DFT results

vdW-DF-cx gives orthorhombic Li4O4Zr (Cmcm, no. 63) a harmonic mean of the directional hole effective masses of 2.132 m_e. PBE+D3 predicts that trigonal CdHgSe2 (P3m1, no. 156) (remark: doubtful) has a polycrystalline shear modulus in the Voigt-Reuss-Hill approximation of 11.24 GPa, a Young's modulus (Voigt–Reuss–Hill average) of 31.32 GPa, an elastic stiffness coefficient c11 of 64.36 GPa, an elastic stiffness coefficient c12 of 44.75 GPa, an elastic stiffness coefficient c13 of 36.17 GPa and an elastic stiffness coefficient c33 of 75.40 GPa. GW (G₀W₀@PBE) gives tetragonal NbO4Sc (P-4m2, no. 115) (at the lattice parameters of YNbO4) a calculated min. direct gap of 3.104 eV. In experiments on unstrained NbO4Sc (monoclinic wolframite-type, P2/c), the band gap is 4.8 eV (powder, UV-vis diffuse reflectance). DFT-PBE predicts that trigonal TaW2 (P-3m1, no. 164) (at the lattice parameters of W2Mo) has a mean nearest-neighbor separation of 2.744 Å and a ⟨d_NN⟩ (Ta site, 8-fold coordination) of 2.757 Å.